First-principles data

PBE+D3 predicts that MgO4SnZn2 (P-42m) ([001] axis strained uniaxially by +1.6%) (remark: doubtful) has an electron effective mass m* of 0.50 m₀.
MACE-MPA-0 (machine-learned potential) gives Mg2GeO4 (magnesium orthogermanate) (P-3m1) (remark: without LO-TO splitting) a highest Γ-point phonon frequency of 735 cm⁻¹. As measured, Mg2GeO4 (Fd-3m) has a highest zone-centre phonon of 777 cm⁻¹ (powder, Raman).
TPSS gives Al5N6Y (C2/m) an electron effective mass m* of 0.38 m₀.
PET-OMat-S+D3(BJ) (machine-learned potential) predicts that KCuH3 (I4/mcm) (-2.4% uniaxial strain along [110]) (remark: doubtful: the cells may differ in a second way, such as a distortion that only some of them made, so their differences needn't come from the stated change; without LO-TO splitting) has a highest Γ-point phonon frequency of 1533 cm⁻¹.